DFT results

ordered GeS0.5Se0.5 (R-3m) (under 6 GPa) was studied in PET-OMAD-S (machine-learned potential), where its lowest optical phonon at the zone centre (negative if imaginary) equals 40.38 cm⁻¹.
CaMg2PBi (P3m1) (+3.6% biaxial strain in the (11-20) plane) was studied in MACE-MPA-0+D3(BJ) (machine-learned potential), where its energy relative to the unstrained cell equals 14.32 meV/atom and its mean in-plane stress, positive in tension equals 2.411 GPa.
Within LAK, TiVMnFe (P4mm) (under 2.5 GPa) is found to have a mean Fermi velocity of 4.454 10⁵ m/s.
Within GFN1-xTB (tight binding), ordered PbS0.25Se0.75 (P4/mmm) is found to have a volume of 25 Å³ per atom.
Within DFT (LDA), ordered AlP0.25As0.75 (Pmm2) is found to have a mean electron mass of 0.30 electron masses.
NaBaIn2GaP4 (P-42m) (uniaxial [001] strain of -3%) was studied in DFT-PBE, where its lattice constant a equals 6.566 Å, its lattice constant c equals 5.907 Å, its density equals 3.805 g/cm³, its mean distance to the nearest neighbour equals 2.633 Å, its shortest distance from Na to its first shell of neighbours equals 2.566 Å and its longest distance from Na to its first shell of neighbours equals 2.566 Å.
In2Ga2As3Sb (Cm) was studied in PBEsol+D3(BJ), where its calculated band gap equals 0.0 eV.
Within DFT-PBE, InGaAlP3 (Cm) (at 1 GPa) is found to have a hole mass (harmonic mean over directions) of 0.256 m_e.
Within DFT (LDA), Hg2ZnTe3 (C2) (-0.5% uniaxial strain along [100]) (remark: doubtful) is found to have a hole mass (harmonic mean over directions) of 0.503 m_e.
Ca2AuAs (Fm-3m) was studied in DFT-PBEsol (remark: without LO-TO splitting), where its top optical phonon equals 195 cm⁻¹.
KScSTe (R3m) was studied in DFT-PBE, where its lattice constant a equals 4.055 Å, its lattice constant c equals 23.44 Å, its density equals 3.638 g/cm³, its mean distance to the nearest neighbour equals 2.871 Å, its shortest distance from S to its first shell of neighbours equals 2.671 Å and its longest distance from S to its first shell of neighbours equals 2.671 Å.
Within DFT-PBE, AuZnP3 (C2/m) (under uniaxial strain of +3% in the [100] direction, other dimensions fixed) is found to have a calculated band gap of 0.0 eV.
Within DFT (LDA), TaNb2N3 (C2/m) (under 10 GPa) is found to have a calculated band gap of 0.0 eV.
Within PET-OMAD-S (machine-learned potential), In5P4As (I-4m2) is found to have an energy of formation of -0.2 eV per atom.
ordered Ge0.75Si0.25 (C2/m) (-1% biaxial strain parallel to (001)) was studied in DFT-PBEsol, where its volume equals 22 Å³ per atom.
Within GFN1-xTB (tight binding), ordered NbS1.5Se0.5 (P3m1) (remark: doubtful: it relaxed to a cell whose proportions differ from the given one's by over 8%) is found to have a volume of 17 Å³ per atom.
Within PET-OMat-S (machine-learned potential), RePd9 (P-6m2) is found to have a lowest optical phonon at the zone centre (negative if imaginary) of 21.98 cm⁻¹.
Within DFT-PBE, high-temperature clinoenstatite (MgSiO3) (C2/c) (+1% biaxial strain parallel to (010)) is found to have a lattice constant a of 9.607 Å, a lattice constant b of 8.877 Å, a lattice constant c of 5.107 Å, a density of 3.143 g/cm³, a mean distance to the nearest neighbour of 1.719 Å and a shortest distance from O to its first shell of neighbours of 1.608 Å. In experiments on unstrained MgSiO3 (enstatite, Pbca), the density is 3190 kg/m³, or 3.19 g/cm³.
W2SeTe3 (P3m1) (-1.6% biaxial strain in the (0001) plane) was studied in HSE06@PBE, where its calculated smallest direct gap equals 1.603 eV.
Within GLLB-SC, monoclinic Li2ZrO3 (C2/c) is found to have a calculated smallest direct gap of 7.038 eV. Measurements on it find a smallest direct gap of 5.5 eV (powder, UV-vis diffuse reflectance).
Within SevenNet-0 (machine-learned potential), ScInGa2O6 (R3) is found to have an elastic constant C44 of 63.50 GPa, a Poisson's ratio (Hill average) of 0.335, a longitudinal speed of sound in a polycrystal of 6.775 km/s, a transverse speed of sound in a polycrystal of 3.371 km/s and an elastic Debye temperature of 502.1 K.
SnSiSSe3 (P3m1) was studied in DFT-PBE, where its hole mass (harmonic mean over directions) equals 0.533 m_e.
MoSeTe (P-6m2) was studied in r2SCAN+rVV10, where its calculated band gap equals 0.6 eV.
Within Stillinger-Weber (force field), ordered Cd0.75Zn0.25Se (Pm) (uniaxial [100] strain of +2.4%) is found to have an energy relative to the unstrained cell of 4.250 meV/atom and a uniaxial stress, positive in tension of 2.154 GPa.
LiCaCu4 (Cmmm) (+1% biaxial strain in the (100) plane) was studied in AM05, where its density of states within about 0.2 eV of the Fermi level equals 0.392 states/eV per atom, its energy relative to the unstrained cell equals 0.812 meV/atom and its mean in-plane stress, positive in tension equals 0.838 GPa.
Within HSE06@PBE, BaGa2Si2O8 (P-3) is found to have a calculated band gap of 6.1 eV.
GeSiO4 (Cmmm) (+2.4% uniaxial strain along [001]) was studied in rigid-ion Morse (force field), where its energy relative to the unstrained cell equals 6.148 meV/atom and its uniaxial stress, positive in tension equals 9.055 GPa.
W2MoSi6 (C222) (uniaxial [100] strain of -1.5%) was studied in DFT-PBEsol, where its lattice constant a equals 4.511 Å, its lattice constant b equals 7.954 Å, its lattice constant c equals 6.625 Å, its density equals 8.831 g/cm³, its mean distance to the nearest neighbour equals 2.559 Å and its shortest distance from Mo to its first shell of neighbours equals 2.565 Å.
Within DFT-PBEsol, CrFeCoZn (F-43m) is found to have a net moment of 1.7 μB per atom.
fluorite TiO2 (Fm-3m) was studied in DFT (LDA), where its volume equals 9 Å³ per atom. As measured, TiO2 (P42/mnm) has a volume of 10.38 Å³/atom (diffraction).
Within PBE+D3, Cs2CuInBr6 (I4/mmm) (+0.75% biaxial strain parallel to (110)) (remark: doubtful) is found to have a hole mass (harmonic mean over directions) of 1.016 m_e.
Within optB86b-vdW, ordered Ga0.75Al0.25As (Pc) (remark: doubtful: it includes the strain energy of another functional's geometry) is found to have an energy of formation of -0.4 eV per atom.